Simulation summary

With r2SCAN meta-GGA, we obtain for ordered Hg$_{0.5}$Zn$_{0.5}$Se(100) surface (space group Pna2$_1$) (7.2 Å film) a CBM depth below vacuum of 4.37 eV.
With PBEsol+DMFT, we obtain for Ni$_3$Fe$_2$Hf (space group Imm2) a largest long-lived d-shell local moment in the paramagnetic state of 1.783 μB, a maximum equal-time d-shell moment of 2.313 μB and a quasiparticle mass renormalization of 3.538.
Calculations on a neutral missing C atom (site 3 of 3) in Ti$_5$HfC$_3$N$_3$ (space group P4mm) (48-atom cell) with HSE06 hybrid DFT yield a density of states N(E) averaged over approximately E$_F$ ± 0.4 eV of 0.264 states/eV per atom.
Calculations on a (001) film of MgZrSb (about 7 Å thick (on the ordered crystal's own axes), with Y for the outermost Mg) with WC yield a density of states N(E) averaged over approximately E$_F$ ± 0.2 eV of 1.002 states/eV per atom.
Calculations on Zn$_5$NiSc$_6$(010) surface (space group Cmmm) (13.9 Å film) with GGA-PBEsol yield a density of states N(E) averaged over approximately E$_F$ ± 0.2 eV of 0.777 states/eV per atom.
Calculations on a neutral missing Sb atom in La$_4$SbN$_2$ (space group P2$_1$/m) (28-atom cell) with r2SCAN+SOC yield a density of states N(E) averaged over approximately E$_F$ ± 0.4 eV of 0.680 states/eV per atom.
With r2SCAN meta-GGA, we obtain for a neutral missing Cu atom in Cu$_4$Mg$_2$Ca (space group I4/mmm) (28-atom cell) a density of states N(E) averaged over approximately E$_F$ ± 0.4 eV of 0.371 states/eV per atom.
Calculations on an Al dopant on a Sn site in Sn$_2$Pd$_6$P (space group P31m) (1 in 12) with SevenNet-l3i5 (machine-learned potential) yield a substitution energy E$_{sub}$ of -0.96 eV.
With HSE06 hybrid DFT, we obtain for MoWNb(110) surface (space group C2/m) (7.8 Å film) a density of states N(E) averaged over approximately E$_F$ ± 0.2 eV of 0.622 states/eV per atom.
With HSE06 hybrid DFT, we obtain for a neutral missing Pd atom (site 3 of 4) in BiCu$_2$Pd$_9$ (space group P4/mmm) (24-atom cell) a density of states N(E) averaged over approximately E$_F$ ± 0.4 eV of 0.556 states/eV per atom.
Measurements on CuSrSeF (P4/nmm) find a band gap of 2.8 eV (film, UV-vis-NIR optical transmission). Calculations on CuSrSeF (space group P4/nmm) with r2SCAN meta-GGA yield a calculated smallest valence-to-conduction band gap at the same k-point of 1.760 eV.
With PET-OMat-S (machine-learned potential), we obtain for Sn$_2$Ni$_3$Zr$_2$ (space group R3m) a bulk modulus of 130 GPa.